First-principles data

When Na<sub>2</sub>VO<sub>3</sub> in Pnma is calculated with PBE+U, the atomic volume is 13 Å3/atom.
When AgAl in R-3m (under uniaxial strain of -1% in the [1-100] direction) is calculated with MACE-MPA-0 (machine-learned potential), the atomic volume is 17 Å3/atom.
We ran PET-OMAD-S (machine-learned potential) on Nb<sub>6</sub>InPb in Pm-3 and found that its atomic volume is 18 Å3/atom.
When Nb is calculated with LAK, the atomic volume is 19 Å3/atom. When it is measured, the volume is 17.98 Å³/atom (diffraction).
When HgSnSe<sub>3</sub> in P3m1 (under uniaxial strain of +3.6% in the [11-20] direction) is calculated with DFT (LDA), the atomic volume is 24 Å3/atom.
When Sn3PtS8 in C2/m is calculated with PBE+D3(BJ), the atomic volume is 21 Å3/atom.
We ran DFT (r2SCAN) on L12 Ni<sub>3</sub>Fe in Pm-3m and found that its atomic volume is 11 Å3/atom. When it is measured, the volume is 11.14 Å³/atom (diffraction).
We ran DFT (PBE) on TiN (under biaxial strain of +1% in the (001) plane) and found that its atomic volume is 10 Å3/atom. Experiment gives unstrained TiN (Fm-3m) a volume of 9.51 Å³/atom (diffraction).
We ran MACE-MPA-0+D3(BJ) (machine-learned potential) on ordered CdS<sub>0.5</sub>Se<sub>0.5</sub> in R3m and found that its atomic volume is 27 Å3/atom.
We ran r2SCAN+rVV10 on Ba3HfTi2O9 in P4mm (-3% uniaxial strain along [001]) and found that its atomic volume is 13 Å3/atom.
When Sr<sub>2</sub>HfMnO<sub>6</sub> in P4/mmm (external pressure of 15 GPa) is calculated with DFT (PBEsol) (remark: not the ground state), the atomic volume is 12 Å3/atom.
We ran r2SCAN+D3(BJ) on LiC in Fm-3m and found that its atomic volume is 9 Å3/atom. When LiC (Immm) is measured, the volume is 11.99 Å³/atom (diffraction).
We ran DFT (LDA) on Fe<sub>3</sub>Co<sub>4</sub> in R-3m and found that its atomic volume is 10 Å3/atom.
We ran PET-MAD-S 1.6 (machine-learned potential) on K5NaSe3 in P-62m (at 3 GPa) and found that its atomic volume is 30 Å3/atom.
When InGa2Sb3 in R3 is calculated with vdW-DF-C09, the atomic volume is 31 Å3/atom.
When ordered InAs<sub>0.5</sub>Sb<sub>0.5</sub> in P3m1 is calculated with DFT (r2SCAN), the atomic volume is 32 Å3/atom.